Simulation summary

anatase TiO2 (space group I4_1/amd) ([110]–[001] shear strain: +1.5%) was studied in GGA-PBEsol (remark: doubtful: the differences between the cells may be largely numerical noise or rounding), where its lowest optical-branch frequency at the BZ center (negative for an imaginary mode) equals 139.7 1/cm.
NiPS3 (space group C2/m) (-1% biaxial strain in the (001) plane) was studied in r²SCAN (remark: doubtful), where its effective mass of electrons equals 1.75 m_e.
SnBi2Se2S (space group Imm2) (uniaxially strained by +0.5% along [010]) was studied in GGA-PBE, where its mean atomic volume equals 27.5 A^3/atom.
Within PBE+D3(BJ), Li2CuF4 (space group P2_1/c) is found to have a mean atomic volume of 9.9 A^3/atom.
Within GGA-PBE, GeSn3C6 (space group Cm) is found to have a ΔEf of 0.76 eV atom⁻¹.
Within r²SCAN, Ta2NbCo9 (space group P-3m1) (uniaxially strained by -1.5% along [11-20]) is found to have a near-Fermi-level density of states (DOS, window half-width ≈ 0.4 eV) of 0.831 states/eV per atom, an energy difference ΔE with respect to the unstrained lattice of 3.533 meV per atom and a stress along the uniaxial loading direction (positive for tension) of -6.350 GPa.
Within AM05, ZnSiO3 (space group C2/m) (uniaxially strained by -0.75% along [010]) is found to have a calculated direct band gap of 2.907 eV.
Ti3MoSi3Ge (space group Pm) (under biaxial strain of -2% in the (001) plane) was studied in GGA-PBEsol, where its longest Ti–X distance (X = first-shell neighbor) equals 2.965 angstrom and its out-of-plane strain normal to (001) equals 2.166 %.
As measured, SiO2 (rutile (stishovite), P42/mnm) has a highest zone-centre phonon of 967 cm⁻¹ (Raman scattering). orthorhombic tridymite (SiO2) (space group C222_1) was studied in BKS (force field) (remark: without LO-TO splitting), where its top zone-centre optical mode equals 1266 1/cm.
Within GGA-PBEsol, Fe2Ni (space group C2/m) (under biaxial strain of +1% in the (001) plane) is found to have a near-Fermi-level density of states (DOS, window half-width ≈ 0.2 eV) of 0.945 states/eV per atom, a spin polarization P close to the Fermi level of -15.45 %, a largest single-site spin moment (m_max) of 2.503 μB, an energy difference ΔE with respect to the unstrained lattice of 1.318 meV per atom and an average in-plane stress (σxx + σyy)/2 (tensile > 0) of 1.712 GPa.
Within HSE, Pb2SnTiO6 (space group P4/mmm) (at 12 gigapascals) is found to have a calculated Eg of 2.97 eV.
Within r²SCAN, CaSn3Se2S2 (space group P4/mmm) (under biaxial strain of -1% in the (001) plane) is found to have a mean atomic volume of 25.2 A^3/atom.
In the lab, SnSSe (alloy, P-3m1) shows a band gap of 1.59 eV (nanostructure, diffuse reflectance). Within PBE+D3(BJ), SnSSe (space group P3m1) is found to have a calculated Eg of 0.51 eV.
CuBr2 (space group P-3m1) was studied in r2SCAN+rVV10, where its calculated Eg equals 0.00 eV.
Within SCAN, KGe2Br5 (space group I4/mcm) (remark: doubtful: it includes the strain energy of another functional's geometry) is found to have a ΔEf of -1.05 eV atom⁻¹.
W2Se3S (space group Pm) was studied in r2SCAN+D3(BJ), where its E − E(Cm ordering) equals 1.706 meV per atom.
Within PBE+U, Na4BiFe3O8 (space group R-3m) is found to have a largest single-site spin moment (m_max) of 4.260 μB.
Within SevenNet-l3i5 (machine-learned potential), Co2Ni2SiGe (space group P3m1) is found to have an incompressibility of 213 GPa.
A 2D sheet of PbBrI was studied in GGA-PBEsol, where its lattice constant a equals 4.455 angstrom, its mean nearest-neighbour (NN) spacing equals 3.090 angstrom and its thickness between the outermost atoms equals 3.523 angstrom.
Within r²SCAN, Hf3SnC2 (space group P-3m1) is found to have a calculated Eg of 0.00 eV.
Within GGA-PBEsol, LaIn6 (space group P4/nbm) (uniaxially strained by +3% along [100]) is found to have a lattice parameter c of 8.487 angstrom, a crystallographic density Dx of 7.302 g/cc, a mean nearest-neighbour (NN) spacing of 2.927 angstrom, a shortest center-to-vertex distance in the In coordination polyhedron of 2.746 angstrom, a longest In–X distance (X = first-shell neighbor) of 3.543 angstrom and a mean ε_trans of -0.589 %.
GeSSe (space group P3m1) was studied in optB88-vdW, where its Hill-averaged shear modulus GH equals 17.25 GPa, its E_Hill equals 44.40 GPa, its elastic modulus C11 equals 103.2 GPa, its elastic modulus C12 equals 40.86 GPa, its elastic modulus C13 equals 16.94 GPa and its elastic modulus C33 equals 28.93 GPa.
Within DFT-LDA, Cu2AlSb (space group Pmn21) (on the lattice of Ni2AlSb) is found to have a near-Fermi-level density of states (DOS, window half-width ≈ 0.2 eV) of 0.358 states/eV per atom.
MgZnSi2O6 (space group R3) was studied in revPBE (remark: doubtful: it includes the strain energy of another functional's geometry), where its ΔEf equals -2.23 eV atom⁻¹.
Sc3GaC (space group Pm-3m) was studied in GGA-PBEsol, where its polycrystalline P-wave velocity equals 7.458 km s⁻¹, its transverse wave speed cT in a polycrystalline solid equals 4.702 km s⁻¹ and its Debye temperature derived from elastic moduli equals 594.7 K.
Within r2SCAN+rVV10, ZrSi3O8 (space group P3m1) is found to have a hole effective mass (harmonic mean over directions) of 1.679 m_e.
In the lab, TaO2 (I41/a) shows a volume of 11.31 Å³/atom (diffraction). Within DFT-LDA, TaO2 (space group Pa-3) is found to have a mean atomic volume of 10.4 A^3/atom.
Within PET-MAD-S 1.6 (machine-learned potential), Ge3Si (space group C2/m) (under biaxial strain of -2% in the (001) plane) is found to have a mean atomic volume of 21.6 A^3/atom.
Within GGA-PBE, RuZrTiN3 (space group P3m1) (remark: doubtful: it includes the strain energy of another functional's geometry) is found to have a ΔEf of -1.13 eV atom⁻¹.
Al3B5N4P4 (space group Cm) (uniaxially strained by -3% along [100]) was studied in PBE+D3(BJ), where its mean atomic volume equals 11.4 A^3/atom.
Within GGA-PBEsol, CdHgSTe (space group R3m) ([1-100]–[0001] shear strain: +1.5%) is found to have an energy difference ΔE with respect to the unstrained lattice of 0.238 meV per atom and a shear stress of 0.171 GPa.
Within DFT-LDA, Mn2Sb2Te5 (space group P-3m1) (uniaxially strained by +1.5% along [11-20]) is found to have a near-Fermi-level density of states (DOS, window half-width ≈ 0.2 eV) of 0.198 states/eV per atom, a spin polarization P close to the Fermi level of 11.17 % and a largest single-site spin moment (m_max) of 4.595 μB.